Simulation summary

CeCuSn [P63mc, #186], at the lattice parameters of CeAgSn by PBE+D3 => magnetic moment 0.32 μB per atom; vs measured: unstrained CeCuSn (P63mc): saturation moment per atom 0.3333 μB (in a saturating field, 5 K, VSM magnetisation at 80 kOe)
L12 PtPd3 by PBEsol => volume 14.6 Å³ per atom
MoReP2 [P-3m1, #164] by PBE => volume 14.4 Å³ per atom
CuO, ultrathin sheet by HSE06 => theoretical band gap 0.00 eV
Sn3Si3C2Ge4 [Pmm2, #25], biaxially strained by +2% in the (100) plane by PBE => theoretical band gap 0.00 eV
moganite (SiO2) [C2/c, #15] by r2SCAN => theoretical smallest direct gap 6.640 eV; vs measured: SiO2 (P42/mnm): optical gap 8.75 eV (single crystal, 290 K, optical absorption threshold)
SmGd [P63/mmc, #194] by MACE-MPA-0 (machine-learned potential) => volume 33.1 Å³ per atom
Si2CGe [R3m, #160], +1% equibiaxial strain in (0001), other strain components zero by LDA => density of states within about 0.2 eV of the Fermi level 0.187 states/eV per atom
RuIrCo [P3m1, #156], under uniaxial strain of -1% in the [11-20] direction by PBEsol => lattice constant a 2.641 Å, lattice constant c 6.336 Å, density 15.38 g/cm³, mean distance to the nearest neighbour 2.553 Å, shortest distance from Ru to its first shell of neighbours 2.535 Å, longest distance from Ru to its first shell of neighbours 2.683 Å
GeSi2O6 [C222, #21], under uniaxial strain of +3% in the [001] direction by LDA => theoretical smallest direct gap 4.533 eV
Al4PAs2Sb [Pmm2, #25] by PBE+D4 => formation energy -0.36 eV per atom
CdMn2ZnTe4 [R3m, #160], under uniaxial strain of +1.6% in the [11-20] direction, other dimensions fixed by PW91 (remark: doubtful) => electron effective mass 0.08 electron masses
LaYAl2S6 [R32], -2.4% biaxial strain in the (0001) plane by PBEsol => volume 19.0 Å³ per atom
rock-salt NbC by revPBE => volume 11.4 Å³ per atom; vs measured: volume 11.16 Å³/atom (diffraction)
KAlF4 [I-4m2, #119], shear strain of +1.5% between the [100] and [001] directions by PBE (remark: without LO-TO splitting) => highest zone-center phonon 760 cm⁻¹
NaGaSe2 [P-6m2], on the lattice of InGaSe2 by PBE+D3(BJ) (remark: without LO-TO splitting) => highest zone-center phonon 273 cm⁻¹